| compound | symmetry | case | theory | remark | result | measured |
|---|---|---|---|---|---|---|
| Ag6Co2TiZr7 | I4mm | - | DFT (r2SCAN) | doubtful | D_calc 8.095 g/cc; mean nearest-neighbor separation 2.860 Å; length of lattice vector a 4.316 Å; c 31.96 Å; average distance between Ti and its 12 nearest neighbours 2.893 Å; average distance between Zr and its 12 nearest neighbours 2.995 Å | - |
| TiMg7H16 | Fm-3m | neutral Mg-site vacancy (site 2 of 2), 24 atoms per supercell, pure elements as reference | DFT (r2SCAN) | - | formation enthalpy 2.13 eV | - |
| Cu2Y2P3 | P-1 | neutral P-site vacancy (4-fold site), 28 atoms per supercell, pure elements as reference | DFT (r2SCAN) | - | formation enthalpy 3.26 eV | - |
| VCu3S3Te | R3m | Te-site Bi, 1 out of 4 | DFT (LDA) | doubtful: it includes the strain energy of another functional's geometry | substitutional energy 1.62 eV | - |
| RuTi3 | Fm-3m | (110)-oriented surface, film thickness 11.0 Å | DFT (r2SCAN) | - | mean nearest-neighbor separation 2.641 Å; distance between the top and bottom atomic planes of the slab 9.380 Å; shortest interatomic distance d_min 2.520 Å | - |
| CdI3 | C2 | I-site Cl (site 2 of 4), 1 out of 36 | hybrid DFT (HSE06) | doubtful: it relaxed to a cell whose proportions differ from the given one's by over 8% | substitutional energy 0.33 eV | - |
| ZnTe (zinc telluride) | F-43m | Zn-site Mn, 1 out of 16 | DFT (LDA) | - | calculated width of the largest electronic gap close to E_F 1.057 eV; calculated E_gap (HOMO-LUMO) 1.057 eV | undoped ZnTe (F-43m): band gap = 2.29 eV (298 K) |
| AlCuCe | P-62m | neutral Cu-site vacancy (next to 3 Al and 6 Ce), supercell of 27 atoms | DFT-PBEsol | - | DOS within ~0.4 eV of E_F 2.867 states/eV per atom; spin polarisation in the vicinity of the Fermi level 35.46 %; net spin magnetisation per cell 4.689 Bohr magnetons; maximum local spin moment 0.533 Bohr magnetons | - |